According to BEEF-vdW, with its ensemble's spread, Ni3Sn-type Al3La has a formation energy from the elements of -0.45 eV atom⁻¹. In the lab, it shows a formation enthalpy of -176 kJ/mol (powder, direct calorimetry).
At the vdW-DF3-opt2 level, D022 Al3Nb shows an a-axis lattice constant of 3.836 angstrom and a lattice parameter c of 8.605 angstrom. When it is measured, a = 3.848, c = 8.615 Å (tetragonal).
At the r2SCAN+D3 level, rock-salt SrO (Fm-3m, cubic) shows a frequency of the highest optical mode at Γ with LO–TO splitting of 476 cm-1 and a zone-center LO phonon frequency of 476 cm-1. In the lab, it shows a zone-centre LO phonon of 14.47 THz (rock salt, 300 K, inelastic neutron scattering).
At the HSEsol level, NiSc (Pm-3m, cubic) shows an a-axis lattice constant of 3.120 angstrom. In the lab, it shows a = 3.171 Å (diffraction).